Within PET-OMAD-S (machine-learned potential), VNbC2 (space group Imma, No. 74) is found to have an E_form of -0.51 eV atom⁻¹.
Within PBE, MgAl2O4 (space group Imma, No. 74) (+2.4% biaxial strain parallel to (010)) is found to have a lowest ω_opt(Γ) (< 0 if imaginary) of 213.1 cm-1.
When Li2MnF6 (P-3m1) is measured, the volume is 10.44 Å³/atom (diffraction). Within CHGNet 0.3.0 (machine-learned potential), Li2MnF6 (space group P-31c, No. 163) is found to have a volume per atom of 11.0 Å³ per atom.
Within WC, Nb3MoRu5Co3 (space group Pmm2, No. 25) (+2% [001] uniaxial strain) is found to have a calculated bandgap of 0.00 eV.